Task: estimate the DFT (r2SCAN) result for NiSi (Pmmn) (+1.5% shear strain between [010] and [100]) (remark: without LO-TO splitting).
Answer: highest optical phonon frequency at Γ 422 cm-1
Experiment gives NiSi (Pnma) a highest zone-centre phonon of 398 cm⁻¹ (film, Raman scattering at room temperature).

Q: What does PET-MAD-S 1.6 (machine-learned potential) give for rock-salt TiC (Fm-3m) (-0.75% uniaxial strain along [001]) (remark: without LO-TO splitting)?
A: The highest optical phonon frequency at Γ is 490 cm-1.

Task: estimate the DFT (PBEsol) result for TiSiC2 (P63mc) (remark: without LO-TO splitting).
Answer: highest optical phonon frequency at Γ 792 cm-1

Q: What does DFT (r2SCAN) give for strontium calcium indium nitride (Sr2CaInN) (P4/mmm) (remark: without LO-TO splitting)?
A: The highest optical phonon frequency at Γ is 264 cm-1.

Task: estimate the DFT (PBEsol) result for SrNiGe3 (I4mm) (remark: without LO-TO splitting).
Answer: highest optical phonon frequency at Γ 242 cm-1

Q: What does PET-OMAD-S (machine-learned potential) give for Al5As3InSb3 (P3m1) (under biaxial strain of -1.5% in the (11-20) plane, other dimensions fixed) (remark: without LO-TO splitting)?
A: The highest optical phonon frequency at Γ is 367 cm-1.

Task: estimate the MACE-MPA-0+D3(BJ) (machine-learned potential) result for AuH4NS4W (I-4) (remark: without LO-TO splitting).
Answer: highest optical phonon frequency at Γ 3222 cm-1

Task: estimate the GFN1-xTB (tight binding) result for ordered Si0.5Sn0.5 (P63mc) (remark: without LO-TO splitting).
Answer: highest optical phonon frequency at Γ 359 cm-1

Task: estimate the MACE-MPA-0 (machine-learned potential) result for As2CsK2RbZn (R3m) (remark: without LO-TO splitting).
Answer: highest optical phonon frequency at Γ 298 cm-1

Task: estimate the MACE-MPA-0 (machine-learned potential) result for BaCa2O2S2Sr (P3m1) (remark: without LO-TO splitting).
Answer: highest optical phonon frequency at Γ 525 cm-1

Task: estimate the DFT (PBEsol) result for RbS4Sb2Tl (C2) (remark: without LO-TO splitting).
Answer: highest optical phonon frequency at Γ 320 cm-1

Task: estimate the DFT (PBEsol) result for ordered Ga0.25In0.75As (P-3m1) (remark: without LO-TO splitting).
Answer: highest optical phonon frequency at Γ 147 cm-1

Q: What does DFT (r2SCAN) give for lithium gold hydride (LiAuH2) (R-3m) (remark: without LO-TO splitting)?
A: The highest optical phonon frequency at Γ is 2055 cm-1.

Task: estimate the PET-OMAD-S (machine-learned potential) result for Nb2Ru intermetallic (P-3m1) (remark: without LO-TO splitting).
Answer: highest optical phonon frequency at Γ 235 cm-1

Q: What does DFT (PBEsol) give for ZrRuAg2 intermetallic (P4/mmm) (remark: without LO-TO splitting)?
A: The highest optical phonon frequency at Γ is 212 cm-1.

Q: What does DFT (PBEsol) give for antifluorite Li2Te (-0.5% equibiaxial strain in (001)) (remark: without LO-TO splitting)?
A: The highest optical phonon frequency at Γ is 310 cm-1.

Q: What does PET-MAD-S 1.6 (machine-learned potential) give for Sr2Au intermetallic (Cmce) (same cell size and shape as Ba2Au) (remark: without LO-TO splitting)?
A: The highest optical phonon frequency at Γ is 104 cm-1.

Task: estimate the rVV10 result for BiMoSb (I4/mmm) (remark: without LO-TO splitting).
Answer: highest optical phonon frequency at Γ 229 cm-1

Q: What does MACE-MPA-0 (machine-learned potential) give for Cd2Pb4S3Se3 (C2/m) (remark: without LO-TO splitting)?
A: The highest optical phonon frequency at Γ is 200 cm-1.

Task: estimate the DFT (r2SCAN) result for vanadium boride (V3B4) (Immm) (remark: without LO-TO splitting).
Answer: highest optical phonon frequency at Γ 910 cm-1

Task: estimate the N12 result for strontium aluminum vanadium oxide (Sr2AlVO6) (Fm-3m) (remark: without LO-TO splitting).
Answer: highest optical phonon frequency at Γ 797 cm-1

Q: What does PET-OMAD-S (machine-learned potential) give for AsB4P2Sb (Pmm2) (remark: without LO-TO splitting)?
A: The highest optical phonon frequency at Γ is 721 cm-1.

Q: What does DFT (r2SCAN) give for potassium bismuth niobium oxide (KBi2NbO6) (C2/m) (remark: without LO-TO splitting)?
A: The highest optical phonon frequency at Γ is 825 cm-1.

Task: estimate the DFT (PBEsol) result for magnesium cadmium zinc oxide (Mg4CdZnO6) (P2/m) (remark: without LO-TO splitting).
Answer: highest optical phonon frequency at Γ 605 cm-1

Task: estimate the DFT (PBEsol) result for YSi2 (P6/mmm) (+1.6% uniaxial strain along [0001]) (remark: without LO-TO splitting).
Answer: highest optical phonon frequency at Γ 423 cm-1

Q: What does rVV10 give for WPtS3Te (P3m1) (remark: without LO-TO splitting)?
A: The highest optical phonon frequency at Γ is 324 cm-1.

Task: estimate the DFT (PBEsol) result for ordered In0.5Ga0.5S (P21/m) (remark: without LO-TO splitting).
Answer: highest optical phonon frequency at Γ 414 cm-1

Task: estimate the DFT (PBEsol) result for La2Mn2O3Se2 (I4/mmm) (remark: without LO-TO splitting).
Answer: highest optical phonon frequency at Γ 448 cm-1

Q: What does DFT (r2SCAN) give for CsKLi2Te4Zr (P2) (remark: without LO-TO splitting)?
A: The highest optical phonon frequency at Γ is 353 cm-1.

Q: What does DFT (PBEsol) give for Al6BAs7 (R3m) (remark: without LO-TO splitting)?
A: The highest optical phonon frequency at Γ is 622 cm-1.

Task: estimate the DFT (PBEsol) result for rhombohedral AlLaO3 (-0.8% axial strain in the [0001] direction) (remark: without LO-TO splitting).
Answer: highest optical phonon frequency at Γ 756 cm-1

Task: estimate the DFT-LDA result for GeS2 (I41/amd) (remark: without LO-TO splitting).
Answer: highest optical phonon frequency at Γ 387 cm-1